DFT results

When Ni2B (I4/mcm) is measured, the volume is 8.82 Å³/atom (diffraction). GGA-PBE predicts that dinickel boride (Ni2B) (I4/mcm, No. 140) has a volume of 8.8 Å³ per atom.
DFT-LDA predicts that C54-titanium disilicide (001) (4.3 Å film) has a γ_surf of 2.26 J/m^2.
GGA-PBEsol predicts that In5GaN6 (10-10) (P31m, No. 157) (5.2 Å film) has a calculated bandgap energy of 0.32 eV.
PET-MAD-S 1.6 (machine-learned potential) predicts that ThCr2Si2-type BaRu2As2 (101) (11.9 Å film) has a γ_surf of 1.36 J/m^2.
In experiments on Al2O3 (phase not stated), the electron affinity is 1 eV. PBE0@PBE predicts that θ-aluminum oxide (110) (C2/m, No. 12) (11.4 Å film) has an EA of 2.43 eV.
r2SCAN meta-GGA gives a neutral O vacancy (3-fold site) in HfSnSiGeO8 (I-4m2) (24-atom cell) a largest atomic shift in the host crystal of 0.381 angstrom.
GGA-PBEsol predicts that a neutral Pt vacancy (site 1 of 4) in Pt4SiGe3 (Pm) (32-atom cell) has an average displacement of first-nearest-neighbor atoms away from the defect site of -0.084 angstrom and a largest atomic shift in the host crystal of 0.189 angstrom.
GGA-PBE predicts that SnCSi22 (P1, No. 1) (remark: doubtful: it includes the strain energy of another functional's geometry) has a formation energy per atom of 0.08 eV/atom.
r2SCAN meta-GGA predicts that ordered Ta0.5Nb0.5Ru (110) (P4/mmm, No. 123) (4.3 Å film) has a D(E) averaged from about 0.2 eV below to about 0.2 eV above E_F of 0.906 states/eV per atom.
GGA-PBE predicts that a neutral O vacancy (site 2 of 2) in Li2TaNbO6 (R3) (40-atom cell, from the pure elements) has a ΔE_f of 6.13 eV.
r2SCAN meta-GGA predicts that RuIr3Ni2Si3 (P3m1) has a D(E) averaged from about 0.4 eV below to about 0.4 eV above E_F of 0.650 states/eV per atom.
Experiment gives bulk Li2O (Fm-3m) a band gap of 8.0 eV. r2SCAN meta-GGA gives antifluorite lithia (111) (16.0 Å film) a calculated bandgap energy of 3.44 eV.